1. HInO2 (space group Pmn21), (100) surface, 8.2 Å film: PBEsol computed lowest direct bandgap 1.586 eV [measured: HInO2 (Pmn21): optical gap 3.7 eV (at an unstated temperature, by diffuse reflectance, on a powder)]
2. monoclinic caustic soda (space group #11): PBEsol shortest interatomic distance 0.978 angstrom
3. ZrSSe (space group #164), 2D slab, 2-layer slab: LDA computed bandgap 0.38 eV [measured: ZrSSe (P-3m1): band gap 1.46 eV (single crystal, n-type, approximate)]
4. CuAgBr2 (space group #115), neutral Ag vacancy defect, 32-atom simulation cell, with respect to the elemental phases: PET-OMat-S (machine-learned potential) E_f -0.35 eV